First-principles data

crystal  space group  system  method  remark  theoretical direct band gap [eV]  experiment
LiSrBO3  P21/c  on the r2SCAN structure  HSE06 hybrid DFT  -  6.49  -
BaAl₄Se₇  Pc  -  r2SCAN meta-GGA  -  2.93  -
orpiment (As₂S₃)  -  -  PBE0  -  3.94  As2S3 (phase not stated): smallest direct gap = 2.9 eV (single crystal, optical absorption and reflectivity)
Li2MoO3(TeO3)  P21/c  on the r2SCAN structure  HSE06 with spin-orbit coupling  -  4.31  -
La₃CuO₂S₃  Pnma  r2SCAN-optimized structure  r²SCANh  -  1.81  -
Ba₂YInTe₅  Cmc2₁  -  r2SCAN meta-GGA  -  1.09  band gap = 1.36 eV (powder, diffuse reflectance)
Cs3Bi2Br9  P-3m1  on the r2SCAN+rVV10 structure  r²SCANh  -  3.28  optical gap = 2.6 eV (trigonal layered perovskite derivative, powder, UV-vis diffuse reflectance)
orthorhombic CaZrO₃  Pnma  -  BLYP  -  3.99  -
Cs₂SnP₂Se₆  P2₁/c  using the r2SCAN-rVV10 relaxed structure  r²SCAN0  -  3.60  band gap = 2.06 eV (monoclinic)
ordered scheelite-type Bi₃FeMo₂O₁₂  -  -  HSE06 hybrid DFT  -  3.67  -
Cs2CdGe3Se8  P212121  -  BLYP  it relaxed far from the starting structure  1.36  band gap = 2.49 eV (orthorhombic)
aragonite (CaCO₃)  -  -  B3LYP  -  6.50  -
CaSiN₂  Pbca  r2SCAN-optimized structure  DD-RSH-CAM  -  5.46  optical gap = 4.16 eV (orthorhombic, powder, diffuse reflection spectrum)
orthorhombic perovskite SrZrO₃  Pnma  -  HSE06 hybrid DFT  -  5.35  -
Zn3As2  P42/nmc  -  r²SCAN0  -  1.48  Zn3As2 (I41/acd): band gap = 1.0 eV
Y₃Al₅O₁₂ garnet  -  -  RPBE  -  4.67  band gap = 8.0 eV
wurtz-stannite AgCd₂GaS₄  -  r2SCAN-optimized structure  r²SCAN0  -  3.16  band gap = 2.15 eV (300 K)
Ba₃ThSe₇  Imm2  using the r2SCAN-rVV10 relaxed structure  HSE06 with spin-orbit coupling  -  1.73  -
MnBr2  P-3m1  -  rVV10  -  1.84  MnBr2 (P-3m1): band gap = 5.1 eV (film, 2 layers, 1.7 K, scanning tunnelling spectroscopy)
ErBiW₂O₉  Pnma  r2SCAN-optimized structure  G0W0 from HSE06  4f levels left out  5.16  -
ZnSe  -  r2SCAN-optimized structure  G0W0 from r²SCAN  -  2.81  band gap = 2.82 eV (zincblende, direct)
ScCl₃  R3̄  -  AM05  it relaxed far from the starting structure  3.98  -
Bi₇O₅F₁₁  C2  -  revPBE  -  3.96  band gap = 4.05 eV (UV-vis diffuse reflectance)
K₂O₂  Cmce  -  B3LYP  -  4.38  -
monoclinic SmNbO₄  -  -  BLYP  4f levels left out  4.02  band gap = 4.95 eV (monoclinic fergusonite, powder, UV-vis diffuse reflectance)
Ba2B6O9(OH)4  P21  on the r2SCAN structure  QSGW  -  10.28  -
SbTeI  C2/m  -  DFT (PBEsol)  -  1.03  -
Ag₆Mo₁₀O₃₃  P1̄  -  revPBE  it relaxed far from the starting structure  2.20  -
β-Bi₂Mo₂O₉  -  -  r²SCAN+rVV10  -  2.93  optical gap = 2.7 eV (direct transition assumed, diffuse reflectance Tauc plot)
Sr3Cu2Sc2O5S2  I4/mmm  on the r2SCAN structure  HSE06 with spin-orbit coupling  -  3.09  band gap = 3.14 eV (undoped)
skutterudite CoAs₃  Im3̄  -  HSEsol  -  0.67  band gap = 0.25 eV (thermal gap, approximate)
pyrope garnet Mg₃Al₂Si₃O₁₂  -  -  PBE0  -  7.87  band gap = 8.7 eV (pyrope, 300 K, normal-incidence specular reflectance)